DFT results

Calculations on GaTa [Cmmm, orthorhombic] ([010] axis strained by +3%, remaining dimensions unchanged) with PBE yield a lowest optical phonon at the zone centre (negative if imaginary) of 17.80 cm⁻¹. With MACE-MPA-0 (machine-learned potential), we obtain for IrRhAl2 [P4/mmm, tetragonal] a lowest optical phonon at the zone centre (negative if imaginary) of 107.5 cm⁻¹. Calculations on CaHfPt10 [P6/mmm, hexagonal] with PET-OMat-S (machine-learned potential) yield a lowest optical phonon at the zone centre (negative if imaginary) of -51.63 cm⁻¹. Calculations on FeCo2S4 [C2/m, monoclinic] with PET-OMat-S (machine-learned potential) yield a lowest optical phonon at the zone centre (negative if imaginary) of 130.2 cm⁻¹. Calculations on Y3ScMg4 [Im-3m] with PET-OMat-S (machine-learned potential) yield a lowest optical phonon at the zone centre (negative if imaginary) of 51.24 cm⁻¹. With vdW-DF-cx, we obtain for Ti3InN [Pm-3m, cubic] ([110] axis strained uniaxially by +1.5%) a lowest optical phonon at the zone centre (negative if imaginary) of 153.2 cm⁻¹. In experiments on unstrained Si3N4 (P63/m), the electronic permittivity is 4. With PBE, we obtain for β-Si3N4 ((0001) plane strained biaxially by +1.5%) a lowest optical phonon at the zone centre (negative if imaginary) of 184.6 cm⁻¹ and a mean electronic relative permittivity of 4.324. With PBE+D3(BJ), we obtain for W4Se7Te [P3m1, trigonal] a lowest optical phonon at the zone centre (negative if imaginary) of 17.81 cm⁻¹.